CdHg5S4Se2 (space group P1)
functional: PET-OMat-S+D3(BJ) (machine-learned potential)
bulk modulus: 29 GPa

KAl2NbO6 (space group R3)
functional: OFR2
energy of formation: -2.7 eV per atom

TlCdRhCl6 (space group P312), biaxial ε∥ = -0.5%, (10-10) plane
functional: HSE06
volume: 29 Å³ per atom

CoNiTe2O2 (space group P4mm), biaxial ε∥ = -1.2%, (001) plane
functional: PBEsol+SOC
density of states within about 0.2 eV of the Fermi level: 0.663 states/eV per atom
largest spin moment on one atom: 0.460 μB
largest orbital moment on one atom, in size: 0.067 μB

SrLaAu2Ga2 (space group P-3m1)
functional: r²SCAN
remark: without LO-TO splitting
top optical phonon: 169 cm⁻¹

CaSnTe2 (space group P1)
functional: OFR2
calculated band gap: 0.3 eV

Hf3S2Se2Te2 (space group C2/m)
functional: SCAN+rVV10
density of states within about 0.4 eV of the Fermi level: 0.151 states/eV per atom

IBr (space group Cmcm), keeping the ICl lattice
functional: optB88-vdW
remark: doubtful: it relaxed to a cell whose proportions differ from the given one's by over 8%
calculated band gap: 1.0 eV

PdGeF6 (space group R-3m)
functional: MS0
remark: doubtful: it relaxed to a cell whose proportions differ from the given one's by over 8%
mean electron mass: 0.87 electron masses

WMo2Re (space group P4/mmm)
functional: LDA
remark: doubtful
density of states within about 0.2 eV of the Fermi level: 0.856 states/eV per atom
mean Fermi velocity: 4.391 10⁵ m/s

Nb2V3Ni (space group R-3m)
functional: PET-OMat-S (machine-learned potential)
bulk modulus: 169 GPa

Y3Ru2In (space group P4/mmm)
functional: PBEsol+DMFT
largest lasting moment of a d shell in the paramagnet: 0.057 μB
largest instantaneous moment of a d shell: 1.457 μB
mass enhancement of the quasiparticles: 1.084

LiTiCu4 (space group F-43m), keeping the LiZrCu4 lattice
functional: BEEF-vdW
density of states within about 0.2 eV of the Fermi level: 0.813 states/eV per atom

Y3Fe2Cd (space group P4/mmm)
functional: r²SCAN
remark: doubtful: it relaxed to a cell whose proportions differ from the given one's by over 8%
lowest optical phonon at the zone centre (negative if imaginary): 54.32 cm⁻¹

Co4PtAl5 (space group P4/mmm)
functional: optB88-vdW
remark: doubtful: it includes the strain energy of another functional's geometry
energy of formation: -0.6 eV per atom

Zr6Ta3Ir2Rh (space group Cmmm)
functional: r²SCAN
density: 11.50 g/cm³
mean distance to the nearest neighbour: 2.877 Å
lattice constant a: 4.673 Å
lattice constant b: 14.01 Å
lattice constant c: 6.958 Å
mean distance from Rh to its 8 nearest neighbours: 2.852 Å

Ni3In2Sn (space group P6/mmm)
functional: GGA-PBEsol
density of states within about 0.2 eV of the Fermi level: 0.538 states/eV per atom
shear modulus (Hill average): 52.29 GPa
Young's modulus (Hill average): 137.6 GPa
elastic constant C11: 204.6 GPa
elastic constant C12: 116.0 GPa
elastic constant C13: 65.98 GPa

TaCuCo4 (space group F-43m)
functional: TM
energy of formation: -0.1 eV per atom

In5GaAs3PSb2 (space group P1)
functional: r²SCAN
remark: without LO-TO splitting
top optical phonon: 304 cm⁻¹

Na2SrSiO4 (space group I-42m)
functional: r²SCAN
calculated band gap: 4.6 eV

CaVB4 (space group P6/mmm)
functional: HSE06
energy of formation: -0.5 eV per atom

In3AlAs2Sb2 (space group P3m1)
functional: PET-OMat-S (machine-learned potential)
volume: 31 Å³ per atom

InGaAl2P2Sb2 (space group P2), biaxial ε∥ = +2.4%, (001) plane
functional: PET-OMat-S (machine-learned potential)
volume: 27 Å³ per atom

MgZr3 (space group I4/mmm), biaxial ε∥ = -0.75%, (001) plane
functional: GGA-PBEsol
mean Fermi velocity: 2.762 10⁵ m/s
energy relative to the unstrained cell: 1.247 meV/atom
mean in-plane stress, positive in tension: -1.183 GPa

B1 CdS
functional: QSGW
calculated band gap: 1.5 eV
observed: CdS (P63mc): band gap = 2.4 eV (295 K)

Mg6HfO8 (space group Fm-3m)
functional: r²SCAN
mean electron mass: 0.38 electron masses

Ga7As6N (space group I-4m2)
functional: PET-MAD-S 1.6+D3(BJ) (machine-learned potential)
elastic constant C44: 59.50 GPa
Poisson's ratio (Hill average): 0.248
Vickers hardness (empirical estimate): 6.999 GPa
longitudinal speed of sound in a polycrystal: 5.013 km/s
transverse speed of sound in a polycrystal: 2.901 km/s
elastic Debye temperature: 350.3 K

MgSc2Ti (space group P4/mmm)
functional: MACE-MPA-0 (machine-learned potential)
remark: doubtful: it relaxed to a cell whose proportions differ from the given one's by over 8%
lowest optical phonon at the zone centre (negative if imaginary): 129.6 cm⁻¹

CaCuGe (space group P-6m2), on the lattice of SrCuGe
functional: r²SCAN
mean distance to the nearest neighbour: 2.720 Å
mean distance from the Ca site to its 12 nearest neighbours: 3.350 Å

β-InSe (space group P6_3/mmc), under uniaxial strain of +1% in the [1-100] direction
functional: mBEEF
calculated band gap: 0.9 eV
observed: unstrained InSe (P63/mmc): band gap = 1.34 eV (12 K, photoluminescence)

CaRh2GaSi (space group I4mm), under an applied pressure of 5 GPa
functional: GGA-PBEsol
density of states within about 0.2 eV of the Fermi level: 0.406 states/eV per atom

KNaPbHgCl6 (space group R3)
functional: LAK
energy of formation: -1.6 eV per atom